Computed values

| formula | space group | system | functional | remark | result | observed |
|---|---|---|---|---|---|---|
| LaPbCsF6 | No. 44 | (121) facet | r2SCAN | - | surface energy 0.31 J/m2 | - |
| PbLa3O2 | I4/mmm | - | r2SCAN | - | net magnetic moment 0.00 μB/atom | - |
| Zr2Se3 | R-3 | - | r2SCAN, from the optical spectrum | - | plasma energy of the free electrons 2.69 eV | - |
| wolframite-type ScNbO4 | P2/c | - | G₀W₀@r2SCAN, with spin-orbit coupling where it matters, averaged at 300 K, over all directions | - | mean hole mass by G0W0 3.12 mₑ | - |
| Si2BP | No. 122 | carriers: holes | HSE06 | - | hole mass in HSE06, in the lightest direction 0.35 mₑ; hole mass in HSE06, in the heaviest direction 0.39 mₑ; assured density-of-states mass of the holes in HSE06 0.70 mₑ; complexity factor of the holes in HSE06 2.7; assured complexity factor of the holes in HSE06 2.7; least vertical distance from the holes' band to the next, near its edge, in HSE06 0.02 eV | - |
| Cu2Nb2O7 | C2/c | - | r2SCAN+U | - | calculated least direct gap 2.03 eV | - |
| WS2 | P63/mmc | - | r2SCAN | - | electronic permittivity by r2SCAN 11.34 | WS2 (3R, R3m): electronic permittivity 6.8 (along c, 77 K, derived from reflectance at 0.83 um, liquid-nitrogen temperature) |
| Pd3SrP2 | No. 12 | (31-2) facet | r2SCAN | - | work function 3.75 eV | - |
| W3Fe3N | Fd-3m | - | Meep, on r2SCAN | - | contrast of the mask's dense lines 92.8 %; mask's difference in best focus between two pitches 7.9 nm | - |
| D022 niobium trialuminide | - | - | PBEsol | - | logarithmic mean energy of the phonons that couple 31.0 meV; product of λ and the phonons' mean square energy 99 meV² | - |
| CdBeSe2 | Pna21 | - | HSE06 | - | calculated band gap 2.87 eV | - |
| Ni4LaP3 | No. 123 | - | PBEsol | - | volume 14.1 Å³/atom | - |
| Mg2CdZnS4 | I-42m | - | r2SCAN+rVV10 | - | volume 22.2 Å³/atom | - |
| RaCu(AsO4)F | P212121 | - | r2SCAN+U | the magnetic order is undecided | largest atomic moment 0.75 μB; magnetisation 0.10 T; lead of parallel spins over the best other order 0.0 meV per magnetic atom | - |
| Zn5Te4S | Imm2 | - | Boltzmann equation in r2SCAN | - | share of the lattice thermal conductivity that is tunnelling between modes at 300 K by the Boltzmann equation in r2SCAN 1.32 %; ratio of the best direction's lattice thermal conductivity to the worst's at 300 K by the Boltzmann equation in r2SCAN 1.24; lattice thermal conductivity in its worst direction at 300 K by the Boltzmann equation in r2SCAN 7.68 W/(m K); mean width of the phonons, as a share of their frequency, at 300 K by the Boltzmann equation in r2SCAN 1.36 %; mean lattice thermal conductivity at 300 K by the Boltzmann equation in r2SCAN 8.57 W/(m K) | - |
| GaGeSe | R-3m | - | vdW-DF3-opt2 | - | volume 24.5 Å³/atom | - |
| barium magnesium tetrafluoride (BaMgF4) | No. 36 | - | HSE06 | - | calculated least direct gap 9.33 eV | optical gap 9.5 eV (absorption onset from transmission and excitation spectra) |
| ditin trioxide (Sn2O3) | No. 148 | - | PBEsol, with HSE06's band energies | - | weighted hole mobility, the mobility times the density-of-states mass to the power 3/2 42 cm²/(V s); hole mobility in the basal plane, where the crystal is tetragonal, trigonal or hexagonal 57 cm²/(V s) | - |
| ordered SnTe0.8S0.2 | No. 160 | - | HSE06+D3 | - | volume 28.6 Å³/atom | - |
| Zr4Zn2N | Fd-3m | - | r2SCAN, from the optical spectrum | - | plasma energy of the free electrons 1.69 eV | - |
| RhY3 | No. 62 | - | r2SCAN | - | largest atomic moment 0.05 μB; magnetisation 0.06 T; size of the spin polarisation at Fermi level 5 %; lead of parallel spins over the best other order 8 meV per magnetic atom | - |
| Hf3YN4 | No. 65 | - | PBEsol | - | bulk modulus 254 GPa | - |
| NbSnSe2 | No. 187 | metal: Li, role: anode | r2SCAN+rVV10 | - | mean voltage with Li down to 0.05 V 0.91 V; capacity for Li down to 0.05 V 598 mAh/g; change of volume with Li down to 0.05 V 133 % | - |
| GaCo | No. 4 | - | r2SCAN | - | volume 12.3 Å³/atom | GaCo (Pm-3m): volume 11.98 Å³/atom (diffraction) |